First-principles data

Ge3Si [P-4m2] / r2SCAN / lattice constant a: 3.967 Å / lattice constant c: 5.609 Å / density: 4.628 g/cm³ / mean distance to the nearest neighbour: 2.420 Å
SnPbSTe [R3m] / PBEsol / lattice constant a: 4.311 Å / lattice constant c: 21.03 Å / density: 7.146 g/cm³ / mean distance to the nearest neighbour: 2.976 Å
InGaSeTe [P-6m2], +1% biaxial strain in the (0001) plane / PBE+D3(BJ) / lattice constant a: 4.085 Å / lattice constant c: 16.59 Å / density: 5.418 g/cm³ / mean distance to the nearest neighbour: 2.652 Å / shortest distance from Se to its first shell of neighbours: 2.573 Å / longest distance from Se to its first shell of neighbours: 2.573 Å
MoReSe₃Te [P3m1], pressurized to 6 GPa / r2SCAN+D3(BJ) / lattice constant a: 3.330 Å / lattice constant c: 12.36 Å / density: 9.050 g/cm³ / mean distance to the nearest neighbour: 2.532 Å
GaB₅N₃P₃ [P3m1], pressurized to 4.5 GPa / r2SCAN+rVV10 / lattice constant a: 2.761 Å / lattice constant c: 17.24 Å / density: 3.776 g/cm³ / mean distance to the nearest neighbour: 1.733 Å
CoPt₂Ni₃Si₆ [P4mm], +1% (001) biaxial strain / PBEsol / lattice constant a: 3.260 Å / lattice constant c: 14.19 Å / density: 8.736 g/cm³ / mean distance to the nearest neighbour: 2.321 Å / shortest distance from Si to its first shell of neighbours: 2.229 Å / longest distance from Si to its first shell of neighbours: 2.833 Å
RuCoAl₂ [P4/mmm], uniaxial [110] strain of +1% / PBEsol / lattice constant a: 4.114 Å / lattice constant c: 2.941 Å / density: 7.138 g/cm³ / mean distance to the nearest neighbour: 2.529 Å / shortest distance from Al to its first shell of neighbours: 2.529 Å / longest distance from Al to its first shell of neighbours: 2.529 Å
W₂TeO₉ [Cmmm] / PBE / lattice constant a: 7.433 Å / lattice constant b: 12.77 Å / lattice constant c: 3.825 Å / density: 5.845 g/cm³ / mean distance to the nearest neighbour: 1.913 Å / shortest distance from Te to its first shell of neighbours: 1.913 Å
Ba₃ZrTi₂O₉ [P4mm], uniaxial [001] strain of +0.5% / r2SCAN / lattice constant a: 4.075 Å / lattice constant c: 12.25 Å / density: 6.063 g/cm³ / mean distance to the nearest neighbour: 2.158 Å / shortest distance from O to its first shell of neighbours: 1.876 Å / longest distance from O to its first shell of neighbours: 2.089 Å
ordered In₀.₂₅Ga₀.₇₅Se [P3m1], uniaxial [11-20] strain of -1.2% / PBE+D3(BJ) / lattice constant a: 3.829 Å / lattice constant c: 16.12 Å / density: 5.231 g/cm³ / mean distance to the nearest neighbour: 2.508 Å / shortest distance from Ga to its first shell of neighbours: 2.446 Å / longest distance from Ga to its first shell of neighbours: 2.618 Å
CuSbS₂ [Pnma] / PBE+D3(BJ) / lattice constant a: 6.014 Å / lattice constant b: 3.763 Å / lattice constant c: 14.17 Å / density: 5.167 g/cm³ / mean distance to the nearest neighbour: 2.325 Å; vs experiment: a = 6.021, b = 3.802, c = 14.501 Å (orthorhombic chalcostibite, powder XRD, on the paper's own axes), density = 4.95 g/cm³ (chalcostibite)
ordered W₀.₅Mo₀.₅ [Ama2] / r2SCAN / lattice constant a: 5.034 Å / lattice constant b: 7.146 Å / lattice constant c: 7.148 Å / density: 14.45 g/cm³ / mean distance to the nearest neighbour: 2.596 Å / shortest distance from W to another atom: 2.526 Å